{"formula": "orthorhombic Nb2AsO6F", "sg": "Imma", "xc": "r2SCAN meta-GGA", "E_form [eV/atom]": -2.25}
{"formula": "tetragonal Y2Mg3", "sg": "I4/mmm", "xc": "r2SCAN, from the Fermi surface", "average unscreened plasma frequency [eV]": 3.63}
{"formula": "NiFe2O4", "sg": "P4122", "case": "temperature: 300", "xc": "Boltzmann equation in r2SCAN+U", "remark": "without scattering by spins", "average κ_lat (r2SCAN+U, 300 K) [W/m-K]": 26.86, "r2SCAN+U BTE phonon thermal conductivity κ_ph in the direction of poorest heat conduction at room temperature [W/m-K]": 26.64, "κ_lat anisotropy ratio (max/min) at room temperature from BTE calculations using r2SCAN with a Hubbard U correction": 1.02, "experiment": "NiFe2O4 (inverse spinel, Fd-3m): thermal conductivity 3.8 W/(m K) (298 K, approximate value)"}
{"formula": "orthorhombic Mo3B", "sg": "Cmcm", "xc": "r2SCAN meta-GGA", "net magnetization [μB/atom]": 0.00}
{"formula": "triclinic CaHf15O31", "sg": "P1", "xc": "HSE06 hybrid DFT", "calculated electronic band gap [eV]": 4.90}
{"formula": "tetragonal Cs4NbO4", "sg": "I-4", "case": "(101) surface", "xc": "r2SCAN+rVV10", "specific surface energy [J m-2]": 0.15}
{"formula": "orthorhombic NbMoB", "sg": "Cmcm", "case": "(130) surface", "xc": "r2SCAN meta-GGA", "work function [eV]": 4.01}
{"formula": "MnTaO4", "sg": "P21/c", "xc": "r2SCAN meta-GGA", "density ρ [g cm⁻³]": 7.49, "decomposition energy (negative if stable) [meV/atom]": 27, "cohesive energy [eV/atom]": 6.40}
{"formula": "rhombohedral CaTiV(PO4)3", "sg": "R3c", "xc": "r2SCAN+U", "remark": "the magnetic order is undecided", "largest local moment [μB]": 1.51, "saturation magnetisation μ_0M_s [T]": 0.10, "ferromagnetic stabilization energy relative to the lowest competing magnetic order [meV per magnetic atom]": 0.0}
{"formula": "α-MnSO4", "xc": "r2SCAN+U", "cell volume per atom [Å^3/atom]": 12.1, "experiment": "volume 12.09 Å³/atom (diffraction)"}
{"formula": "tetragonal Tl2HgSnTe4", "sg": "I-42m", "xc": "r2SCAN with the gap of HSE06, with independent particles", "maximum principal long-wavelength index of refraction": 3.67, "WDD single-effective-oscillator energy E_o [eV]": 3.0}
{"formula": "V3Si2O8", "sg": "Cmce", "case": "start: HSE06", "xc": "spin-polarised G0W0@HSE06 (with PBEsol+U's spin-orbit coupling added)", "HSE06+G0W0 band gap with spin-orbit coupling [eV]": 1.89, "conduction band edge spin splitting (HSE06+G0W0 with SOC) [eV]": 0.00, "separation between the CBM and the lowest empty d state in spin-orbit-corrected one-shot GW starting from HSE06 [eV]": 0.00}
{"formula": "Ca4HfN4", "sg": "P-1", "case": "(011) surface", "xc": "r2SCAN meta-GGA", "specific surface energy [J m-2]": 1.17}
{"formula": "Rb3ZrS3", "sg": "C2/m", "xc": "r2SCAN+rVV10", "net magnetization [μB/atom]": 0.00}
{"formula": "monoclinic SrAl4O7", "sg": "C2/c", "xc": "HSE06 hybrid DFT", "calculated smallest direct band-gap energy E_g,dir [eV]": 5.59, "calculated band-gap energy (incl. SOC) [eV]": 5.59, "experiment": "SrAl4O7 (C2/c): optical gap 5.11 eV (powder, doped with 15% Dy3+, combustion synthesis, UV absorption)"}
{"formula": "tetragonal Nb2Si", "sg": "I4/mcm", "case": "(321) surface", "xc": "r2SCAN meta-GGA", "specific surface energy [J m-2]": 2.68}